At the r2SCAN level, Ca2Pt3Ga (space group R-3m) shows a calculated band gap of 0.00 eV.
According to r²SCAN+rVV10, Pt₄AlTe₄Br₃ (space group P3̄m1) has a volume of 30.6 Å³/atom.
At the GLLB-SC level, AgGaCl₄ (space group P4̄2c) shows a calculated excess of the least direct gap over the band gap in GLLB-SC of 0.00 eV.
According to band alignment in G0W0 (on r²SCAN's bands), the (001) surface of Zr2VW2ReO16 (space group P-1) has an ionisation energy by G0W0 of 9.25 eV and an electron affinity by G0W0 at the most stable face of 5.09 eV.
According to r2SCAN, Hf2PdN (space group P4/nmm) has a volume of 14.9 Å³/atom.
At the r2SCAN level, AlV2O6(OH) (space group Cmmm) shows a calculated band gap of 2.97 eV.
At the the study of a defect in DD-RSH-CAM (with r²SCAN+rVV10's lattice and size correction) level, Te vacancy in LiInSiTe4 (space group P2221) shows a defect's donor level by DD-RSH-CAM, below the conduction-band bottom of 1.82 eV, a defect's acceptor level by DD-RSH-CAM, above the valence-band top of 1.81 eV and a distance of the anion vacancy's deepest level from a band edge, by DD-RSH-CAM of 0.62 eV.
According to r2SCAN, AlO (space group P63/mmc) has a volume of 12.4 Å³/atom.
According to r2SCAN, ZnSi₂N₂ (space group P3̄m1) has a magnetic moment of 0.00 μB/atom.
At the PBEsol level, Hf₂Sb(112) surface (space group P4/nmm) shows a work function of 3.94 eV.
According to HSE06, La₂LuZr₄S₁₀ (space group Cmcm) has a calculated band gap of 0.00 eV.
At the r²SCAN+rVV10, against HSE06's band edges level, interstitial H in BeTe (space group P4₂/mnm) shows a defect's deepest level, from the nearer band edge of 0.69 eV, a defect's donor level, below the conduction-band bottom of 1.94 eV, a defect's acceptor level, above the valence-band top of 0.69 eV and a formation energy of interstitial H⁺ at the valence-band top of 1.32 eV.
According to HSE06 with spin-orbit coupling where it matters, averaged at 300 K, over all directions, GaAlN2 (space group Pna21) has a mean hole mass in HSE06 of 1.18 mₑ.
At the r2SCAN level, Zr₃WRe₅(101) surface (space group Cmcm) shows a work function of 4.21 eV.
At the r2SCAN level, WPt₃ (space group R3̄m) shows a calculated band gap of 0.00 eV.
According to r2SCAN, Zn₃AlAsS₃ (space group Pmn2₁) has a density of 4.01 g/cm³, an energy above competing phases of 23 meV/atom and a cohesive energy of 3.34 eV/atom.
As measured, ZnSe (F-43m) has a formation enthalpy of -163 kJ/mol (298 K). At the r²SCAN+rVV10 level, ZnSe (space group P3̄m1) shows a formation energy of -0.71 eV/atom.
At the r2SCAN level, interstitial H in Mg₂MoN₃ (space group C2/m) (remark: may include the filling of a band) shows a binding energy of one added H atom of -0.41 eV.
According to r²SCAN+D4, ScIrTe4 (space group P2/m) has a formation energy of -0.62 eV/atom.
At the r²SCAN+rVV10, against HSE06's band edges level, interstitial H in HgZn₃Se₃S (space group Cm) shows a defect's donor level, below the conduction-band bottom of 0.11 eV, a defect's acceptor level, above the valence-band top of 1.68 eV, a defect's deepest level, from the nearer band edge of 0.11 eV and a formation energy of interstitial H⁺ at the valence-band top of 0.45 eV.
According to r2SCAN, BaPb8V6O24 (space group P-3m1) has a magnetic moment of 0.00 μB/atom.
At the r²SCAN+D3 level, the (001) surface of Ti2Sb3S4 (space group P-1) shows a work function of 5.69 eV.
At the r2SCAN level, As in dilute solid solution in FeCo₃Ge₄ (space group R3) shows a heat of solution of As of 0.34 eV, a heat of solution of As at saturation of 0.65 eV, a change of volume by one atom of As of 2.0 Å³ and an excess of the heat at saturation over that from the element of 0.31 eV.
At the r²SCAN+rVV10 level, Bi₃AsTe₃ (space group P2₁/m) shows a formation energy of -0.13 eV/atom.
At the r2SCAN level, YPdAu(112) surface (space group I4mm) shows a surface energy of 1.20 J/m2.
According to G0W0@r²SCAN (with r²SCAN's spin-orbit coupling added), CdZnSeS (space group R3m) has a calculated least direct gap by G0W0 with spin-orbit coupling of 1.85 eV and a calculated excess of the least direct gap over the band gap by G0W0 with spin-orbit coupling of 0.00 eV.
According to r²SCAN for the defects, against the other code's G0W0 band edges, cubic BaSnO₃ (space group Pm3̄m) has a p-type doping limit above G0W0's valence-band top of 1.18 eV and a n-type doping limit below G0W0's conduction-band bottom of -1.62 eV.
In experiments on GeSe (Pnma), the band gap is 1.0 eV (single crystal, optical absorption). At the HSE06 with spin-orbit coupling level, orthorhombic GeSe shows a calculated band gap of 1.33 eV.
At the r2SCAN level, melilite-type Sr₂ZnGe₂O₇ shows a formation energy of -2.39 eV/atom.
In experiments on SmTaO4 (C2/c), the density is 8.55 g/cm³ (X-ray diffraction). According to r2SCAN, M-fergusonite SmTaO₄ has a density of 8.49 g/cm³ and an energy above competing phases of 5 meV/atom.
At the r²SCAN+rVV10 level, Ba2N (space group P-3m1) shows a magnetic moment of 0.00 μB/atom.
At the G0W0@HSE06 level, AlSeF7 (space group P-1) (start: HSE06) shows a least direct gap by G0W0 from HSE06 of 10.23 eV and an excess of the least direct gap over the band gap by G0W0 from HSE06 of 0.00 eV.